Simulation summary

ordered In0.4Ga0.4Al0.2P (Cm)
functional: HSE06@PBE
calculated bandgap: 2.14 eV

Au2AgPd (P-6m2), (11-20) surface, 4.3 Å thick film
functional: r²SCAN
calculated bandgap: 0.00 eV

Pb2SnHfO6 (P4mm)
functional: B3LYP
calculated bandgap: 4.01 eV

chalcopyrite CuGaTe2 (I-42d), (110) surface, 8.5 Å film
functional: GGA-PBEsol
calculated bandgap: 0.84 eV
measured: bulk CuGaTe2 (chalcopyrite, I-42d): band gap 1.23 eV

Ga2AlSb3 (Imm2), (010) surface, 6.5 Å film
functional: RPBE
calculated bandgap: 0.00 eV

CeNi2GaAs (I4mm)
functional: GGA-PBEsol
calculated bandgap: 0.00 eV

ordered Ga0.2Al0.8P0.6As0.4 (R3m), (11-20) surface, 5.9 Å thick film
functional: GGA-PBEsol
calculated bandgap: 0.29 eV

Li2PdGa (F-43m), (110) surface, 12.8 Å thick film
functional: GGA-PBEsol
calculated bandgap: 0.00 eV

ε-Cu3Sn (Pmmn), (100) surface, 8.5 Å thick film
functional: PBEsol+D3(BJ)
calculated bandgap: 0.00 eV
measured: bulk Cu3Sn (phase not stated): band gap 0 eV (a metal, no gap)

ferroelectric LiTaO3 (R3c), (11-20) surface, 5.1 Å thick film
functional: r2SCAN+D3(BJ)
calculated bandgap: 4.46 eV
measured: bulk LiTaO3 (near-stoichiometric ferroelectric LiTaO3, R3c): optical gap 4.7 eV (UV-visible-NIR absorption)

zinc-blende SiGe (F-43m), (110) surface, 3.9 Å film, hydrogen-capped
functional: PBE+D2
calculated bandgap: 2.16 eV
measured: Si0.5Ge0.5 (alloy, amorphous): optical gap 1.43 eV (film, hydrogenated a-Si,Ge:H, about 50 at.% Ge, magnetron sputtered, Tauc plot)

ordered YSc0.5Al0.5N2 (I4/mmm)
functional: GW (G₀W₀@PBEsol)
calculated bandgap: 1.19 eV